DFT-r2SCAN predicts that the ordered In0.5Ga0.5Te(11-20) surface in R-3m (8.6 Å film) has an ionization energy of 5.21 eV. revPBE gives an ultrathin sheet of CdI2-type HfSe2 (3 layers) an ionization energy of 5.49 eV. AM05 gives ordered Zr0.5Ti0.5Re2 in P63mc (remark: doubtful: it includes the strain energy of another functional's geometry) an energy of formation of -0.25 eV/atom. PET-OMAD-S (machine-learned potential) predicts that zirconium at the titanium position (Zr_{Ti}) in Si1 Ti1 in Cmmm (1 in 16) has a substitution energy of 0.17 eV. DFT-PBEsol predicts that the hexagonal close-packed Ag(11-20) surface (4.3 Å film) has a mean distance to the nearest neighbour of 2.771 Å, a distance between the film's outermost nuclei of 2.748 Å and a shortest distance between two atoms of 2.748 Å. modified Tersoff (force field) predicts that the neutral vacancy (V_{Si}) in BC8 Si (32-atom cell, from the pure elements) has a defect formation energy of 1.52 eV. As measured, Si (Fd-3m) has a vacancy formation energy of 3.6 eV (error 0.5 eV). DFT-PBEsol gives a neutral copper vacancy (V_{Cu}) in Cu1 O1 in P42/mmc (32-atom cell) a mean outward shift of the defect site's first shell of neighbours of 0.178 Å and a largest shift of a host atom of 0.182 Å. PBE+D3(BJ) predicts that ordered W0.5Mo0.5O2 in P-6m2 has a lattice constant a of 2.823 Å and a lattice constant c of 9.998 Å. PBE0@PBE gives the Al1 B1 N2(100) surface in Pmn21 (4.2 Å film) an electron affinity of 2.24 eV. DFT-PBE gives Ga2 Pt1 in I4/mmm (under -0.8% of biaxial strain in the (001) plane) a density of states within about 0.4 eV of the Fermi level of 0.408 states/eV per atom. DFT-PBEsol predicts that the (010) surface of Zr3MoC4 in C2/m (8.1 Å film) has a density of states within about 0.2 eV of the Fermi level of 0.338 states/eV per atom. r2SCAN+rVV10 predicts that bromine at the tellurium position (Br_{Te}) in ordered WS1.5Te0.5 in Pmn21 (1 in 4) has a calculated widest gap near the Fermi level of 0.572 eV and a calculated gap between filled and empty levels of 0.000 eV. MACE-MPA-0 (machine-learned potential) predicts that a neutral Mo-on-Hf antisite (site 1 of 2) in Hf3MoC4 in R-3m (32-atom cell, from the pure elements) has a defect formation energy of 2.34 eV. WC predicts that a neutral indium vacancy (V_{In}) in Al1 In1 O3 in R32 (40-atom cell, from the pure elements) (remark: doubtful: it includes the strain energy of another functional's geometry) has a defect formation energy of 7.29 eV. DFT-r2SCAN predicts that Mo3Sb7 in Im-3m has a lattice constant a of 9.620 Å. In the lab, it shows a = 9.569 Å (cubic Ir3Ge7-type, 300 K, powder X-ray diffraction). DFT-PBEsol predicts that rock salt HfN has a density of states within about 0.4 eV of the Fermi level of 0.288 states/eV per atom.